orthorhombic ordered W0.5Mo0.5 (Pmm2, orthorhombic) | EAM (force field) | cell volume per atom 15.9 A^3/atom
BN (P-6m2) | rev-vdW-DF2 | cell volume per atom 8.8 A^3/atom [experiment: BN (F-43m): volume = 5.91 Å³/atom (diffraction)]
orthorhombic ordered Sn0.5Si0.5O2 (Pmmm, orthorhombic) | DFT (r2SCAN) | cell volume per atom 10.1 A^3/atom
orthorhombic ordered K0.5Na0.5Ta0.5Nb0.5O3 (Pmmm, orthorhombic) | DFT-PBE | cell volume per atom 12.9 A^3/atom
cubic palladium diselenide (Pa-3, cubic) | PET-OMat-S (machine-learned potential) | cell volume per atom 20.7 A^3/atom [experiment: PdSe2 (Pbca): volume = 21.20 Å³/atom (diffraction)]
orthorhombic FeMgF4 (Cmmm, orthorhombic) | DFT-PBEsol | cell volume per atom 11.4 A^3/atom
karrooite (MgTi2O5) (Cmcm) | DFT-PBE | cell volume per atom 11.6 A^3/atom [experiment: volume = 11.37 Å³/atom (diffraction)]
rhombohedral ordered Cs2Na0.5Li0.5GaCl6 (R3m, rhombohedral) | DFT-PBEsol | cell volume per atom 26.8 A^3/atom
orthorhombic aluminum orthoniobate (Cmc21, orthorhombic) | DFT-PBE | cell volume per atom 12.3 A^3/atom
triclinic NbTa5C2N (P1, triclinic) | MACE-MPA-0 (machine-learned potential) | cell volume per atom 13.9 A^3/atom
orthorhombic PtCs2H3F3 (Fmm2, orthorhombic) | DFT (r2SCAN) | cell volume per atom 19.5 A^3/atom
monoclinic disilicon carbide (Pm, monoclinic) | GFN1-xTB (tight binding) | cell volume per atom 14.3 A^3/atom